{"compound": "CoBr2Cl", "space_group": "Cmcm", "method": "LDA", "mean electron mass [m_e]": 1.10}
{"compound": "Pd (palladium)", "system": "film, in (111) orientation,, about 11 Å thick, with nickel in place of the outermost palladium", "method": "LDA", "net moment [μB/atom]": 0.50}
{"compound": "Sn2GeSi2CN8", "space_group": "Pm", "method": "PBE", "energy of formation [eV/atom]": 0.02}
{"compound": "(11-20)-oriented SiC3 surface", "space_group": "R3m", "system": "8.5-Å-thick slab", "method": "r2SCAN", "remark": "doubtful: it includes the strain energy of another functional's geometry", "surface energy [J/m2]": 2.29}
{"compound": "ordered In0.4Al0.6As0.4Sb0.6", "space_group": "Cm", "system": "neutral As antisite on the In site (next to 4 Sb), 30-site supercell", "method": "HSE06@PBE", "computed widest gap near the Fermi level [eV]": 1.081, "computed gap between filled and empty levels [eV]": 1.081}
{"compound": "CsCl-type cobalt monosilicide", "system": "substitutional Ru impurity at the Co site, 1/16 substitution", "method": "PBEsol", "remark": "doubtful: the average over energy may be far from the value at the Fermi level itself, and can even change the other way", "density of states within about 0.4 eV of the Fermi level [states/eV per atom]": 0.667, "spin polarisation near the Fermi level [%]": -28.43}
{"compound": "VAs (vanadium monoarsenide)", "space_group": "P6_3/mmc", "method": "optB88-vdW", "computed band gap [eV]": 0.00, "experimental value": "VAs (Pnma): band gap = 0 eV (metallic, no gap)"}
{"compound": "NaCd2Ga", "space_group": "F-43m", "method": "PBE", "volume [Å³/atom]": 22.4}
{"compound": "ThGa2", "space_group": "I4_1/amd", "system": "substitutional In impurity at the Ga site, 5% In-doped, under +1.6% (001) epitaxial strain", "method": "PBEsol", "lattice constant a [Å]": 4.278, "lattice constant c [Å]": 14.53, "mean distance from the doped site to its 3 nearest neighbours [Å]": 2.543, "change in volume per atom [%]": 0.676}
{"compound": "ordered SnS0.5Se0.5", "space_group": "R-3m", "system": "neutral vacancy on the Sn sublattice (next to 6 Se), 32-atom cell, μi = μi(pure element)", "method": "SCAN", "remark": "doubtful: it includes the strain energy of another functional's geometry", "defect formation energy [eV]": 0.34}
{"compound": "ordered W0.5Mo0.5O3", "space_group": "Pm", "system": "substitutional Ta impurity at the W site, 1/4 substitution", "method": "LDA+U", "net spin moment of the cell [μB]": 1, "largest spin moment on one atom [μB]": 0.550}
{"compound": "(11-20)-oriented alpha-elemental bismuth surface", "system": "9.1-Å-thick slab", "method": "PBEsol", "remark": "doubtful", "density of states within about 0.2 eV of the Fermi level [states/eV per atom]": 0.261}